Simulation summary

W10O29 (P2/m) by r²SCAN+rVV10 => magnetic moment per atom 0.00 μ_B/atom
K2Mn(SO4)2·2H2O (P-1) by rev-vdW-DF2 (remark: in its own antiferromagnetic order) => magnetic moment per atom 0.00 μ_B/atom
marcasite-type CrSb₂ by SCAN (remark: in its own antiferromagnetic order) => magnetic moment per atom 0.00 μ_B/atom; vs experiment: CrSb2 (I4/mcm): saturation moment per atom 0.4 μB (saturation moment)
ferberite (FeWO₄) by r²SCAN+rVV10 (remark: in its own antiferromagnetic order) => magnetic moment per atom 0.00 μ_B/atom
spinel CdCr2S4 (Fd-3m) by DFT (PBE) => magnetic moment per atom 0.86 μ_B/atom; vs experiment: net moment 0.857 μB/atom (at 2 K, by SQUID magnetometry, on a single crystal)
α-MnAs by PBE0 => magnetic moment per atom 2.00 μ_B/atom; vs experiment: saturation moment per atom 1.7 μB (NiAs type, extrapolated to 0 K, magnetization)
Na2 O1 Sb2 Ti2 (#139) by revPBE (remark: in its own antiferromagnetic order) => magnetic moment per atom 0.00 μ_B/atom
O2 Ru1 (#205) by DFT (LDA) => magnetic moment per atom 0.00 μ_B/atom
CeRu2Si2 (I4/mmm) by RPBE (remark: in its own antiferromagnetic order) => magnetic moment per atom 0.00 μ_B/atom
L21 Ni₂HfAl by revPBE+D3 => magnetic moment per atom 0.00 μ_B/atom
C15 TaCo₂ (#227) by hybrid DFT (HSE06) (remark: in its own antiferromagnetic order) => magnetic moment per atom 0.00 μ_B/atom
beta-FeB (#62) by optB88-vdW => magnetic moment per atom 0.58 μ_B/atom; vs experiment: saturation moment per atom 0.56 μB (extrapolated to 0 K)
β-FeSO₄ by DFT (LDA) (remark: in its own antiferromagnetic order) => magnetic moment per atom 0.00 μ_B/atom
USi2 (I41/amd) by hybrid DFT (HSE06) (remark: in its own antiferromagnetic order) => magnetic moment per atom 0.00 μ_B/atom
Ba2NiWO6 (Fm-3m) by r²SCAN0 (remark: in its own antiferromagnetic order) => magnetic moment per atom 0.00 μ_B/atom
kamiokite (Fe₂Mo₃O₈) by DFT (LDA) (remark: in its own antiferromagnetic order) => magnetic moment per atom 0.00 μ_B/atom
Ca2CuO3 (Immm) by r²SCAN0 (remark: in its own antiferromagnetic order) => magnetic moment per atom 0.00 μ_B/atom
MgCu2-type GdAl₂ by r²SCANh => magnetic moment per atom 2.47 μ_B/atom; vs experiment: saturation moment per atom 2.3 μB (MgCu2 type (C15), 0 K)
rock-salt EuTe (Fm-3m) by DFT (PBE) => magnetic moment per atom 3.50 μ_B/atom
L12 ThRh₃ by HSE06+D3 => magnetic moment per atom 0.00 μ_B/atom
T′-phase Nd₂CuO₄ by vdW-DF-cx (remark: 4f moments left out) => magnetic moment per atom 0.00 μ_B/atom
Heusler Co₂FeSi by r²SCAN0 => magnetic moment per atom 1.50 μ_B/atom; vs experiment: saturation moment per atom 1.45 μB (polycrystal, 4.2 K, SQUID magnetometry)
B1 Fe1 O4 Pb1 (#62) by RPBE (remark: in its own antiferromagnetic order) => magnetic moment per atom 0.00 μ_B/atom
cubic Laves phase HfZn₂ by HSEsol => magnetic moment per atom 0.35 μ_B/atom
B4 Mn1 (#14) by LAK (remark: in its own antiferromagnetic order) => magnetic moment per atom 0.00 μ_B/atom
andradite garnet Ca₃Fe₂Si₃O₁₂ by revPBE (remark: in its own antiferromagnetic order) => magnetic moment per atom 0.00 μ_B/atom
cubic Laves phase ZrZn₂ by MS2 => magnetic moment per atom 0.33 μ_B/atom; vs experiment: saturation moment per atom 0.04 μB (magnetization measurement)
Fe3 Si1 (#225) by r²SCAN+rVV10 => magnetic moment per atom 1.62 μ_B/atom; vs experiment: saturation moment per atom 1.27 μB (D0_3, 6.5 K, bulk, prepared at 800 C)
Al3 Ce1 Ni2 (#191) by optB86b-vdW => magnetic moment per atom 0.00 μ_B/atom
orthorhombic SmCrO₃ by PBE0 (remark: in its own antiferromagnetic order; 4f moments left out) => magnetic moment per atom 0.00 μ_B/atom
Cd1 Eu1 Ge1 Se4 (#40) by rVV10 (remark: in its own antiferromagnetic order) => magnetic moment per atom 0.00 μ_B/atom
Cl2 Cu1 O2 Sr2 (#139) by hybrid DFT (HSE06) (remark: in its own antiferromagnetic order) => magnetic moment per atom 0.00 μ_B/atom